HgZn3Se3Te [R3m]
functional: PET-OMAD-S (machine-learned potential)
formation energy from the elements: -0.5 eV/atom

cubic perovskite CsMgCl3 [Pm-3m], P = 2 GPa
functional: PET-MAD-S 1.6 (machine-learned potential)
atomic volume: 25 A^3/atom

orthorhombic HfW2NbSi4 [Pmm2]
functional: DFT-PBEsol
bulk modulus B_0: 191 GPa

tetragonal Ag2TeI4 [I4/m]
functional: DFT-HSE06
cell length a: 8.413 Å
c: 7.868 Å
crystallographic density D_x: 5.075 g cm⁻³
mean nearest-neighbor separation: 2.894 Å
minimum distance from Ag to its nearest neighbors: 2.880 Å
longest Ag–neighbour distance in the first coordination sphere: 2.880 Å

orthorhombic Mg3TaNb2Pt6 [Cmmm]
functional: MS-PBEl
formation energy from the elements: -0.8 eV/atom

orthorhombic WTiRuNi [Pmmm]
functional: DFT-HSE06
atomic volume: 14 A^3/atom

CSi9 [Imm2]
functional: DFT-r2SCAN
remark: without LO-TO splitting
top zone-centre optical mode: 731 cm⁻¹

tetragonal Mg2BC2 [I4/mmm]
functional: optB86b-vdW
formation energy from the elements: 0.1 eV/atom

rhombohedral LaLiO2 [R-3m]
functional: DFT-HSE06
remark: without LO-TO splitting
top zone-centre optical mode: 789 cm⁻¹

cubic Cs2LiAlCl6 [Fm-3m], ε_biax = +1.5% in the (111) plane
functional: rSCAN
calculated minimum direct band gap: 4.581 eV

tetragonal LaAuZn2Ga [I4mm]
functional: MACE-MPA-0 (machine-learned potential)
bulk modulus B_0: 70 GPa

tetragonal Ag2AuTlTiO4 [P-42m]
functional: HSE12
calculated E_gap: 1.9 eV

tetragonal Mn4Al4Si3Ge [I4mm]
functional: DFT-PBEsol
calculated E_gap: 0.0 eV

chalcopyrite ZnSiAs2, P = 1 GPa
functional: DFT-r2SCAN
min. optical phonon freq. at Γ (imag. as negative): 80.21 cm⁻¹
mean electronic dielectric constant ε_∞: 10.90
zero-frequency electronic refractive index (directional average): 3.302
experiment: ZnSiAs2 (I-42d) at ambient pressure: electronic permittivity = 10.308 (in the basal plane), refractive index = 3.1 (experimental value quoted from a compilation)

L12 TiAl3 [Pm-3m], +1% uniaxial strain along [110], other dimensions held
functional: DFT-PBEsol
DOS within ~0.2 eV of E_F: 0.598 states/eV per atom
mean Fermi speed: 5.162 10⁵ m/s
strain energy: 0.835 meV atom⁻¹
uniaxial stress (+ tensile, − compressive): 2.088 GPa

monoclinic BiSbTe2S [P2/m]
functional: MGGAC
calculated E_gap: 0.8 eV

L10 NbIr
functional: DFT (LDA)
DOS within ~0.2 eV of E_F: 0.789 states/eV per atom
mean Fermi speed: 6.377 10⁵ m/s

trigonal IrTeI [P3m1]
functional: PET-MAD-S 1.6+D3(BJ) (machine-learned potential)
formation energy from the elements: -0.3 eV/atom

B2 MgSc
functional: DFT-PBEsol
Poisson's ratio (Hill): 0.257

monoclinic Sr2Ca4TeSe4S [C2]
functional: DFT-PBEsol
mean electronic dielectric constant ε_∞: 5.812
zero-frequency electronic refractive index (directional average): 2.411

triclinic SiGeSe4O12 [P-1]
functional: DFT-PBEsol
Hill-averaged shear modulus G_H: 29.81 GPa
isotropic Young's modulus in the Voigt–Reuss–Hill (VRH) scheme: 72.51 GPa
maximum zone-centre vibrational frequency of the computational cell: 833.3 cm⁻¹
formation energy referenced to the P21/c phases of GeSe2O6 and SiSe2O6: 1.411 meV atom⁻¹
Poisson's ratio (Hill): 0.216
polycrystalline longitudinal sound velocity: 4.446 km/s

tetragonal Cu3Zn [P4/mmm]
functional: r2SCAN+SOC
atomic volume: 12 A^3/atom

rhombohedral GeSi9 [R3m]
functional: DFT-HSE06
atomic volume: 20 A^3/atom

Ba2Co2RhAuB4 [C222]
functional: DFT-PBEsol
Θ_D (elastic): 355.0 K

tetragonal GaAl2P2As [I-4m2]
functional: DFT-r2SCAN
min. optical phonon freq. at Γ (imag. as negative): 97.57 cm⁻¹
Tr(κ_L)/3 at 300 K: 47.99 W/m·K
κ_L perpendicular to c at 300 K: 54.62 W/m·K
orientation-averaged phonon thermal conductivity at 300 K for isotopically pure material: 49.31 W/m·K

KLa2NbO6 [C2/m], +3% biaxial strain in the (010) plane
functional: optB88-vdW
calculated E_gap: 3.7 eV

half-Heusler LiCdAs
functional: DFT-PBEsol
atomic volume: 20 A^3/atom

hexagonal Mg3RhAl3Si2 [P-62m]
functional: DFT-r2SCAN
resistivity ρ at 300 K: 18 μΩ·cm

tetragonal Sr2AuO4 [I4/mmm], constrained to the Sr2CuO4 lattice
functional: MS-PBEl
DOS within ~0.2 eV of E_F: 0.082 states/eV per atom

orthorhombic CoTeI [Pmmn]
functional: DFT (LDA)
remark: doubtful: it includes the strain energy of another functional's geometry
formation energy from the elements: -0.3 eV/atom

hexagonal Cu6GaGe [P-6m2]
functional: DFT-HSE06
atomic volume: 13 A^3/atom

rhombohedral Sn3PtS7Te [R3m]
functional: evGW0@r2SCAN
calculated minimum direct band gap: 1.190 eV